wurtz-stannite Li2CdGeS4
functional: BLYP
calculated Eg (direct): 2.00 eV
expt.: band gap 3.1 eV

rock salt YSb (Fm-3m)
functional: r²SCAN+D4
mean atomic volume: 29.6 Å³/atom
expt.: volume 29.28 Å³/atom (diffraction)

TaCl5 (C2/m)
functional: r²SCAN0
mean atomic volume: 28.9 Å³/atom
expt.: volume 26.38 Å³/atom (193 K, diffraction)

zircon-type LuPO4
functional: B3LYP
incompressibility: 148 GPa
expt.: bulk modulus 169.3 GPa (Hill average of elastic constants measured by Brillouin scattering)